ordered Cd0.5Zn0.5O in P3m1, trigonal, (11-20) slab, 6.9 Å film / PBEsol+D3(BJ) / ionization energy 5.88 eV
LaSr in P-6m2, hexagonal / DFT (PBEsol) / lowest optical-branch frequency at the BZ center (negative for an imaginary mode) 54.54 cm-1
AgTiGe in P-62m, (10-10) surface, 11.7 Å film / DFT (PBE) / E_surf 1.26 J/m^2
ZrSnTe in P4/nmm, (100) surface, 10.3 Å film / LDA (VWN) (remark: doubtful: it includes the strain energy of another functional's geometry) / E_surf 1.14 J/m^2
ordered Ta0.5Nb0.5P in Cm, monoclinic / DFT (PBE) / formation energy from the elements -0.99 eV atom⁻¹
Ti2PbSrO6 in I-42m, tetragonal / DFT (PBEsol) / highest phonon frequency at q = 0 for the cell used in the calculation 803.3 cm-1
LuRuB4 in Pbam, (010) surface, 5.7 Å film / DFT (PBE) / near-Fermi-level density of states (DOS, window half-width ≈ 0.2 eV) 0.382 states/eV per atom
rocksalt HfC, (001) slab, 18.6 Å film / RPBE / workfunction 3.97 eV [measured: HfC (Fm-3m): work function 3.3 eV (approximate value)]
AlGa2N3 in P3m1, trigonal, C(N) defect (next to 3 Al and 1 Ga), 1 in 12 / vdW-DF-cx (remark: doubtful: it includes the strain energy of another functional's geometry) / energy of substitution 4.76 eV
BiSbSeTe2 in C2/m, monoclinic, two-dimensional crystal, 2 layers / optB86b-vdW / EA 4.63 eV
Sn2CdBeP4 in I-4, tetragonal, (100) slab, 5.7 Å film / HSE06@PBE / calculated electronic band gap 1.49 eV
Hg2SeTe in P3m1, (11-20) surface, 6.6 Å film / HSEsol / calculated electronic band gap 1.77 eV
Zn3S2Se in P3m1, trigonal, neutral Zn(i) defect, 36-atom cell / HSE06@PBE / calculated widest gap in the density of states around E_F 1.389 eV / calculated occupied-unoccupied gap 1.333 eV
CaCl2 in Fm-3m, cubic, (111) slab, 11.5 Å film / PW91 (remark: doubtful: it includes the strain energy of another functional's geometry) / E_surf 0.14 J/m^2
Zr2CN in P4/mmm, neutral Zr vacancy (next to 4 C and 2 N), 32-atom cell, from the pure elements / MACE-MPA-0 (machine-learned potential) / formation energy E_f 6.24 eV
ordered GaTe0.25Se0.75 in P3m1, trigonal, neutral Vac(Ga) defect (site 1 of 4), 32-atom cell / rVV10 / average displacement of first-nearest-neighbor atoms away from the defect site -0.397 angstrom / maximum atomic displacement in the host lattice 0.779 angstrom
ordered Cd0.5Zn0.5Se0.75Te0.25 in Cm, monoclinic, (010) slab, 6.3 Å film / r2SCAN meta-GGA / ionization energy 5.84 eV
cubic Li2S, (111) slab, 13.1 Å film / HSE06@PBE / EA 0.90 eV
ordered Mg0.75Zn0.25O in P4/mmm, tetragonal, (110) slab, 8.5 Å film / DFT (PBE) / EA 1.94 eV
PtZrSe4 in P-3m1, trigonal, In(Pt) defect, 1 in 4 / PBE+D3(BJ) / near-Fermi-level density of states (DOS, window half-width ≈ 0.4 eV) 0.308 states/eV per atom
Pt4Pd2Ge3 in Amm2, orthorhombic / r2SCAN meta-GGA / average distance d_avg from Pd to the 10 nearest atoms 2.814 angstrom
WHfCN in P3m1, trigonal, (11-20) slab, 7.4 Å film / DFT-LDA / near-Fermi-level density of states (DOS, window half-width ≈ 0.2 eV) 0.541 states/eV per atom
AuAl7Sc8 in Cmmm, orthorhombic, middle pair / CHGNet 0.3.0 (machine-learned potential) / pair binding energy (negative = bound) 0.020 eV
V2STe2 in P-6m2, (11-20) surface, 7.5 Å film / MACE-MPA-0 (machine-learned potential) / E_surf 0.19 J/m^2
Zr2CS MAX phase in P63/mmc, neutral C-on-S antisite, 32-atom cell / r2SCAN meta-GGA / average displacement of first-nearest-neighbor atoms away from the defect site -0.154 angstrom / maximum atomic displacement in the host lattice 0.155 angstrom
MgZnO2, (010) film, about 11 Å thick ({10-10} on the underlying hexagonal axes), with Sn for the outermost Mg / optB88-vdW / EA 3.48 eV
rhombohedral Bi2Se3, two-dimensional crystal, 3 layers / HSE06@PBE / calculated electronic band gap 0.71 eV [measured: Bi2Se3 (tetradymite-type, 2 quintuple layers, R-3m): optical gap 0.8 eV (few layers, film, 2 layers, optical absorption)]
LaYO2I2 in Imma, sheet, 1 layer / r2SCAN+D3(BJ) / formation energy from the elements -3.14 eV atom⁻¹
Al4CuPt in I422, tetragonal, (100) slab, 9.1 Å film / revPBE (remark: doubtful) / near-Fermi-level density of states (DOS, window half-width ≈ 0.2 eV) 0.305 states/eV per atom
Ti2ZrN3 in P-3m1, trigonal / DFT (PBEsol) / lattice parameter a 3.060 angstrom / lattice parameter c 7.492 angstrom / ρ_calc 6.259 g/cm³ / mean nearest-neighbour (NN) spacing 2.145 angstrom / shortest interatomic distance d_min 2.125 angstrom
CdHgSTe in P3m1, (11-20) surface, 6.5 Å film / RPBE / ionization energy 5.32 eV
MoGeSi in I4mm, (100) surface, 6.6 Å film / DFT (PBEsol) / near-Fermi-level density of states (DOS, window half-width ≈ 0.2 eV) 0.790 states/eV per atom